DFT results

r2SCAN meta-GGA run on Hf7Ta in Im-3m, cubic finished: atomic volume = 21 A^3/atom
DFT (PBEsol) run on LuNaOS in Fdd2, orthorhombic (remark: doubtful: the cell's symmetry or starting geometry may have kept it from a lower structure) finished: atomic volume = 17 A^3/atom
PET-MAD-S 1.6 (machine-learned potential) run on BiCdSbSn in I212121, orthorhombic finished: atomic volume = 36 A^3/atom
PET-OMat-S (machine-learned potential) run on ordered Zr0.25Ti0.75V2N in I4mm, tetragonal finished: atomic volume = 12 A^3/atom
r2SCAN meta-GGA run on InMg7Sn2 in I4/mmm, tetragonal finished: atomic volume = 24 A^3/atom
DFT (PBEsol) run on Pd2PtAu7Ag in Cm finished: atomic volume = 16 A^3/atom
r2SCAN+SOC run on BiMg2Pd in P4/mmm, tetragonal finished: atomic volume = 21 A^3/atom
r2SCAN meta-GGA run on IrSiSr in P4/nmm, tetragonal finished: atomic volume = 25 A^3/atom
MACE-MPA-0 (machine-learned potential) run on Hf2MnFe3 in R-3m finished: atomic volume = 14 A^3/atom
DFT (PBEsol) run on CaCu2Mg5 in Immm, orthorhombic finished: atomic volume = 21 A^3/atom
rev-vdW-DF2 run on CuS8W2Zn in C2, monoclinic finished: atomic volume = 21 A^3/atom
MACE-MPA-0 (machine-learned potential) run on La2Au4Zn2AlGa in C222 finished: atomic volume = 21 A^3/atom
HSE06 hybrid DFT run on digallium pentatelluride in I4/m, tetragonal finished: atomic volume = 32 A^3/atom
HSE06 hybrid DFT run on CuNb6Pb in Pm-3, cubic finished: atomic volume = 18 A^3/atom
HSE06 hybrid DFT run on Al2MoRh3 in P4/mmm, tetragonal finished: atomic volume = 13 A^3/atom
r2SCAN meta-GGA run on CrPdPt3 in Cm, monoclinic finished: atomic volume = 15 A^3/atom
r2SCAN meta-GGA run on B11 TiAu in P4/nmm finished: atomic volume = 17 A^3/atom; vs measured: TiAu (Pm-3m): volume 17.23 Å³/atom (diffraction)
r2SCAN meta-GGA run on Bi2SSe2 in Pnma finished: atomic volume = 28 A^3/atom
r2SCAN meta-GGA run on Au2Cu4Pd in P-4m2, tetragonal finished: atomic volume = 15 A^3/atom
r2SCAN+D3(BJ) run on layered hexagonal MgMoN2 finished: atomic volume = 10 A^3/atom; vs measured: volume 9.68 Å³/atom (298 K, diffraction)
PET-OMat-S (machine-learned potential) run on double perovskite IrMgO6Sm2 finished: atomic volume = 12 A^3/atom
rVV10 run on AuLaSTe in R-3m, rhombohedral finished: atomic volume = 29 A^3/atom
r2SCAN meta-GGA run on wolframite-type magnesium tungstate finished: atomic volume = 11 A^3/atom; vs measured: volume 11.00 Å³/atom (diffraction)
DFT (PBEsol) run on Cu6MgSc5 in Immm, orthorhombic finished: atomic volume = 16 A^3/atom